First-principles data

According to LDA, matlockite-type SrFCl has a calculated band gap of 5.55 eV.
According to WC, Pt2Ga3 (P-3m1) has a calculated band gap of 0.00 eV.
At the PET-OMat-S (machine-learned potential) level, Zn$_2$HgSSe$_2$ (No. 119) shows a formation energy of -0.54 eV/atom.
According to PET-OMat-S+D3(BJ) (machine-learned potential), brucite MgH$_2$O$_2$ (No. 164) (+1% uniaxial strain along [11-20], other dimensions held) has an energy relative to the unstrained cell of 0.379 meV/atom and a uniaxial stress, positive in tension of 1.565 GPa.
According to WC, Ag (No. 225) has a volume of 17.0 Å³/atom. When it is measured, the volume is 16.87 Å³/atom (diffraction).
According to MACE-MPA-0 (machine-learned potential), AlB2-type ZrB$_2$ (No. 191) (+0.5% biaxial strain in the (10-10) plane) has a volume of 10.5 Å³/atom. In the lab, unstrained ZrB2 (P6/mmm) shows a volume of 10.18 Å³/atom (diffraction).
According to WC, LiF (No. 225) (+2% biaxial strain in the (111) plane, other dimensions held) has an energy relative to the unstrained cell of 2.935 meV/atom and a mean in-plane stress, positive in tension of 3.346 GPa.
At the LDA level, cubic Rb$_2$GeF$_6$ (No. 225) shows a calculated band gap of 6.09 eV.